B₄As₃Sb (space group Cm) ((001) in-plane biaxial strain of -3%) was studied in GGA-PBEsol, where its calculated smallest valence-to-conduction band gap at the same k-point equals 1.258 eV.
Within RPBE, tetragonal lead titanate (space group P4mm) is found to have a calculated smallest valence-to-conduction band gap at the same k-point of 2.932 eV.
Within rVV10, AlB₃N₄ (space group Amm2) (1 GPa) is found to have a calculated smallest valence-to-conduction band gap at the same k-point of 2.645 eV.
ScGa₂BP₄ (space group Pm) (8 GPa) was studied in PBE0, where its calculated smallest valence-to-conduction band gap at the same k-point equals 2.195 eV.
RuSi (ruthenium monosilicide) (space group P2₁3) (in the unit cell of CoSi) was studied in r²SCAN, where its calculated smallest valence-to-conduction band gap at the same k-point equals 0.326 eV.
Within DFT-LDA, MgZnO₂ (space group Cm) (ε_biax = +2% in the (010) plane, all other strains zero) is found to have a calculated smallest valence-to-conduction band gap at the same k-point of 1.595 eV. Experimentally, MgZnO2 (alloy, P63mc) has a band gap of 4.5 eV (film).
Within r²SCAN, ThPdSn (space group F-43m) (in the unit cell of ThNiSn) is found to have a calculated smallest valence-to-conduction band gap at the same k-point of 0.534 eV.
Within GW (G0W0@PBE), TiO₂ (titanium dioxide) (space group P4₂/nmc) (in the unit cell of ZrO₂) is found to have a calculated smallest valence-to-conduction band gap at the same k-point of 3.148 eV. In experiments on unstrained TiO2 (anatase, I41/amd), the smallest direct gap is 3.5 eV.
Within HSE06@PBE, C₂SiN₄ (space group Cc) is found to have a calculated smallest valence-to-conduction band gap at the same k-point of 3.141 eV.
Within PBE0, B₅P₃As₂ (space group R3m) (ε_biax = +3% in the (0001) plane, all other strains zero) is found to have a calculated smallest valence-to-conduction band gap at the same k-point of 3.896 eV.
Within PBE0@PBE, PbSn₅C₆ (space group P3m1) is found to have a calculated smallest valence-to-conduction band gap at the same k-point of 1.751 eV.
Within HSE06@PBE, RbLaSn2O6 (space group P4/mmm) is found to have a calculated smallest valence-to-conduction band gap at the same k-point of 3.463 eV.